Computed values

1. ordered Ta0.5Nb0.5P (Pc): PET-OMat-S+D3(BJ) (machine-learned potential) (remark: without LO-TO splitting) highest optical phonon frequency at Γ 418 cm^-1
2. HO2Y (Pmn21): HSE06@PBE theoretical energy gap 6.42 eV
3. ordered Sc0.8In0.2N (R-3m): DFT (LDA) electron band mass 0.36 m_e
4. AlGa2N4Y (I-4), uniaxial ε_[001] = +1.6%, ε⊥ = 0: DFT (r2SCAN) average distance from each atom to its closest neighbor 1.980 Å, d_min(N–first shell) 1.925 Å, longest center-to-vertex distance in the N coordination polyhedron 2.225 Å
5. A-type Lu2O3 (P-3m1): LDA (VWN) theoretical smallest direct gap 3.753 eV [measured: Lu2O3 (Ia-3): band gap = 5.5 eV]
6. HfO4Sn (P2/c), -3.6% biaxial strain in (010), no Poisson relaxation: DFT-PBE (remark: doubtful) hole eff. mass (directional harmonic avg.) 3.443 m_e
7. LaO3Sc (P3m1): B3LYP theoretical energy gap 5.48 eV [measured: LaO3Sc (Pnma): band gap = 6.0 eV (onset of optical conductivity)]
8. B2MgO6Sr2 (C2/m), biaxial ε∥ = -0.75%, (010) plane: DFT-PBE longest center-to-vertex distance in the O coordination polyhedron 1.398 Å, ε⊥ (normal to the (010) plane) 0.334 %
9. B4VW (P-6m2): DFT-PBE density of states N(E) averaged over approximately EF ± 0.4 eV 0.304 states/eV per atom
10. CrN3Zr2 (I4/mmm): DFT (r2SCAN) net magnetization 0.49 μB per atom
11. FePd (Pm-3m): WC (remark: not the ground state) E_f 0.10 eV/atom
12. GeN8Si2Zr3 (Pm): PET-MAD-S 1.6 (machine-learned potential) average volume per atom 13.8 Å³/atom
13. GeSi5 (Imm2), at 8 GPa: DFT-PBEsol longest center-to-vertex distance in the Ge coordination polyhedron 2.338 Å, ΔV/V0 -7.297 %
14. zinc-blende GaN (F-43m), biaxial ε∥ = -0.75%, (001) plane: PBE+D3(BJ) theoretical smallest direct gap 1.589 eV [measured: unstrained GaN (zincblende, F-43m): band gap = 3.3 eV (direct)]
15. Ag5CuSn2 (Pmm2): LAK (remark: doubtful: it includes the strain energy of another functional's geometry) E_f 0.14 eV/atom
16. tetragonal rutile O2V: DFT (r2SCAN) density of states N(E) averaged over approximately EF ± 0.2 eV 0.457 states/eV per atom, spin polarization around the Fermi energy 100 %, largest local magnetic moment (spin contribution) 1.118 μ_B
17. AsBGaP (P3m1): PET-MAD-S 1.6 (machine-learned potential) lowest optical phonon frequency at Γ (imaginary shown as negative) 117.5 cm^-1
18. O5TiW (I4mm): DFT (r2SCAN) (remark: doubtful) electron band mass 0.41 m_e
19. C6Si5Sn (P3m1), 1.5 GPa: GFN1-xTB (tight binding) average volume per atom 11.5 Å³/atom
20. AlCMnV (P3m1), 33% unlike-species pairs, P3m1 ordering: DFT-PBEsol density of states N(E) averaged over approximately EF ± 0.4 eV 0.743 states/eV per atom, spin polarization around the Fermi energy 9.12 %, largest local magnetic moment (spin contribution) 1.487 μ_B
21. B2 AlRh (Pm-3m), on the lattice of FeRh: DFT (LDA) average vF 4.762 10⁵ m/s
22. Pb6SSe2Te3 (C2), biaxial ε∥ = +0.8%, (100) plane: DFT-PBE hole eff. mass (directional harmonic avg.) 0.158 m_e, strain energy 0.532 meV per atom, mean in-plane stress σ∥ (positive = tensile) 0.340 GPa
23. Pb2AlSbO6 (P4/mmm): DFT-PBE theoretical energy gap 0.20 eV
24. Lu3Mn9Ni2 (Immm): DFT-PBE largest local magnetic moment (spin contribution) 2.840 μ_B
25. ordered Hf0.5Zr0.5O2 (Cmmm): DFT-PBE (remark: doubtful: it includes the strain energy of another functional's geometry) E_f -3.48 eV/atom
26. CaTaNb2O6 (Amm2), on the lattice of BaTaNb2O6: DFT (LDA) average distance from each atom to its closest neighbor 2.023 Å, average nearest-neighbor distance at the 10-coordinate Ca site 2.651 Å
27. beta-quartz O2Si: DFT-PBEsol average volume per atom 13.7 Å³/atom [measured: volume = 13.23 Å³/atom (diffraction)]
28. RbKNiSb2 (Cmcm): DFT-PBE a 7.490 Å, unit-cell edge length b 14.03 Å, lattice parameter c 6.319 Å
29. Ge3O12Pb3W (R3), biaxial ε∥ = +1%, (0001) plane: PBE0@PBE theoretical energy gap 5.69 eV
30. hexagonal CrTe, +2% biaxial strain in (0001), no Poisson relaxation: PET-OMat-S (machine-learned potential) (remark: not the ground state) strain energy 6.512 meV per atom, mean in-plane stress σ∥ (positive = tensile) 2.112 GPa
31. Na2NbO6Ta (P4/m), biaxial ε∥ = +1%, (001) plane: DFT-PBE (remark: doubtful) electron band mass 0.43 m_e
32. Ge5Si (I-4m2): DFT-PBEsol average volume per atom 22.4 Å³/atom